Calculated properties

| Compound | Symmetry | Functional | Average volume per atom [A^3/atom] | observed |
|---|---|---|---|---|
| SrRuS₂ | R3̄m | DFT (r2SCAN) | 18.9 | - |
| UNi₂Si₂ | I4/mmm | DFT (r2SCAN) | 14.9 | volume 15.01 Å³/atom (diffraction) |
| Mg₂Cu | Fddd | DFT (r2SCAN) | 17.7 | volume 18.22 Å³/atom (diffraction) |
| vacancy-ordered double perovskite cesium hafnium chloride | - | DFT (r2SCAN) | 32.1 | - |
| NaB₂AsO₆ | Pna2₁ | DFT (r2SCAN) | 13.5 | - |
| LaPdSb | P6₃mc | DFT-PBEsol | 24.4 | - |
| AlMoReO₈ | Cm | DFT (r2SCAN) | 14.1 | - |
| ThP2S6 | P42/m | DFT (r2SCAN) | 27.1 | - |
| Ba5Pd4As4 | I-4m2 | DFT-PBEsol | 26.7 | - |
| ScAu₄ | I4/m | r2SCAN+rVV10 | 17.4 | - |
| IrB2 | I4/mmm | r2SCAN+rVV10 | 9.3 | - |
| CuNb₂PS₂ | P6̄m2 | DFT (r2SCAN) | 16.2 | - |
| rutile nickel dioxide | - | DFT (r2SCAN) | 8.7 | - |
| CsSn₂Br₄Cl | I4/mcm | r2SCAN+rVV10 | 32.6 | - |
| K₂PO₄ | C2/m | DFT (r2SCAN) | 15.7 | - |
| RbScMo2O8 | P-3m1 | DFT (r2SCAN) | 18.4 | - |
| KHgSbS3 | P21/c | r2SCAN+rVV10 | 27.1 | KHgSbS3 (C2/c): volume 26.51 Å³/atom (diffraction) |
| SrLa₂Rh₃Si₃ | Pmmn | r2SCAN+rVV10 | 21.1 | - |
| La₃WO₆Cl₃ | P6₃/m | DFT (r2SCAN) | 16.2 | volume 16.01 Å³/atom (295 K, diffraction) |
| zinc thiogallate | P2₁/m | r2SCAN+rVV10 | 20.0 | - |
| AcNiGe₂ | Cmcm | DFT (r2SCAN) | 21.0 | - |
| Ga2S3 | I-4m2 | HSE06+D3 | 21.6 | Ga2S3 (Cc): volume 21.34 Å³/atom (294 K, diffraction) |
| LiNb₃O₃ | Pm3̄m | DFT (r2SCAN) | 11.3 | - |
| W10NiC10 | P3m1 | DFT (r2SCAN) | 10.7 | - |